YCo$_{5}$ (P6/mmm) by r²SCAN -> average DOS within approximately ±0.2 eV of the Fermi level 1.165 states/eV per atom, spin polarization near the Fermi level -78.01 %, max. atomic spin moment m$_{s}$ 1.752 μB; vs lab value: ordered moment 1.77 μB (for Co, the larger of two sites' moments, by polarised neutron diffraction)
ScSb$_{3}$STe$_{5}$ (R3m) by PBE+D3(BJ) (remark: doubtful: the gap is so narrow that the bands may be inverted) -> hole effective mass (harmonic mean over directions) 0.085 m_e
Li$_{16}$Sb$_{2}$N$_{8}$O (R-3) by SevenNet-l3i5 (machine-learned potential) -> frequency of the lowest Γ-point optical mode (negative values denote imaginary frequencies) 120.9 cm-1
Sn$_{6}$S (P-31c) by rev-vdW-DF2 -> volume per atom 26.3 Å³ per atom
AlYO3 (P3m1) by PBE -> electron effective mass m* 0.39 m_e
TiSi$_{3}$C$_{4}$ (P3m1), -4.5% strain along the [11-20] axis, no transverse cell relaxation by GFN1-xTB (tight binding) -> calculated bandgap 0.41 eV
ZnSiN2 (P-6m2) by LDA -> average DOS within approximately ±0.2 eV of the Fermi level 0.266 states/eV per atom, mean Fermi velocity ⟨v$_{F}$⟩ 5.455 10⁵ m/s
Mo$_{3}$S$_{5}$Te, atomically thin sheet by PBE -> electron effective mass m* 0.50 m_e
Sn$_{2}$ZnO$_{3}$ (C2/m), (001)-plane biaxial strain: +1% by PBEsol -> calculated bandgap 1.33 eV
cesium hexabromoselenate (Cs$_{2}$SeBr$_{6}$) (Fm-3m), (001)-plane biaxial strain: +1% by PBEsol -> total (electronic + ionic) dielectric constant 8.2
cobalt diarsenide (CoAs$_{2}$) (Pa-3) by PBEsol -> density ρ 7.565 g/cm³, mean distance to the closest neighbouring atom 2.353 Å, a-axis length 5.681 Å, minimum nearest-neighbour distance for Co 2.353 Å; vs lab value: CoAs2 (monoclinic, P21/c): density 7.479 g/cm³ (300 K)
KMo$_{3}$S$_{3}$ (P6$_{3}$/m) by PBEsol -> volume per atom 20.8 Å³ per atom
SiO2 (P6222) by LDA -> E$_{f}$ -3.16 eV/atom; vs lab value: SiO2 (low quartz (α-quartz), P3121): formation enthalpy -910.9 kJ/mol (298 K)
MoSTe, sheet, -2% uniaxial strain along a shortest lattice vector by HSE06@PBE -> calculated min. direct gap 1.950 eV
Tl$_{2}$InSbS$_{4}$ (P-42c) by PET-OMAD-S (machine-learned potential) -> maximum zone-centre vibrational frequency of the computational cell 339.7 cm-1, relative energy vs. I-42m ordering -0.767 meV/atom
DyFe2Al10 (Cmcm) by PBE -> volume per atom 15.6 Å³ per atom
PdPt$_{3}$Ge$_{4}$ (Pm) by PBE -> volume per atom 17.0 Å³ per atom
SrSc2TiO6 (R3) by PBE -> calculated bandgap 3.58 eV
WMn$_{3}$O$_{8}$ (C2/m) by PET-OMat-S (machine-learned potential) -> frequency of the lowest Γ-point optical mode (negative values denote imaginary frequencies) 70.17 cm-1
copper gallium disulfide (CuGaS$_{2}$) (P3m1) by PBEsol -> average DOS within approximately ±0.2 eV of the Fermi level 0.104 states/eV per atom
LaGeAlTiO$_{6}$ (F-43m) by PBEsol -> density ρ 5.792 g/cm³, mean distance to the closest neighbouring atom 2.040 Å, a-axis length 7.597 Å, average of the 12 shortest interatomic distances from the Ge site 2.686 Å
PdNiSn$_{2}$ (Pmc2$_{1}$) by PBEsol -> d$_{max}$ from Sn to its first coordination shell 2.885 Å
NaMgAs (P4/nmm), uniaxially strained by +1.5% along [001] by PBE -> frequency of the lowest Γ-point optical mode (negative values denote imaginary frequencies) 83.48 cm-1
CuBiCl$_{4}$ (C2/m) by PBE+D3(BJ) -> E$_{f}$ -0.79 eV/atom
Ga$_{3}$PAs$_{2}$ (Imm2) by PW91 -> volume per atom 23.0 Å³ per atom
PtIn$_{2}$ (Fm-3m) by PBE -> volume per atom 22.6 Å³ per atom; vs lab value: volume 21.37 Å³/atom (diffraction)
LaLuAl2O6 (R32) by PBEsol -> electron effective mass m* 1.65 m_e
MgSnSi$_{2}$O$_{7}$ (C2), applied [001]–[010] shear of +2.25% by PBE -> energy relative to the unstrained structure 1.796 meV/atom, τ$_{shear}$ 2.197 GPa
BO2N, sheet, +0.5% uniaxial strain in its plane, at right angles to a shortest lattice vector by rev-vdW-DF2 -> frequency of the lowest Γ-point optical mode (negative values denote imaginary frequencies) 195.8 cm-1
zincblende aluminium phosphide, (001)-plane biaxial strain: +2.25% by RPBE -> volume per atom 21.7 Å³ per atom
BAlN$_{2}$ (P3m1) by GW (G₀W₀@PBEsol) -> calculated bandgap 5.59 eV
Ba$_{3}$HfZr$_{2}$O$_{9}$ (Cmmm) by PBEsol+U (remark: doubtful) -> hole effective mass (harmonic mean over directions) 1.186 m_e